How well do first-principles methods describe Na2CuSi4O10 (P-1)?

Volume
- experiment: 12.58 Å³/atom (diffraction)
- experiment: 13.15 Å³/atom (diffraction)
- calculated, DFT-r2SCAN: 12.55 Å³/atom
- calculated, r2SCAN+U: 12.55 Å³/atom

Density
- experiment: 2.9 g/cm³ (litidionite type, triclinic, single crystal)
- calculated, DFT-r2SCAN: 2.97 g/cm³
- calculated, r2SCAN+U: 2.97 g/cm³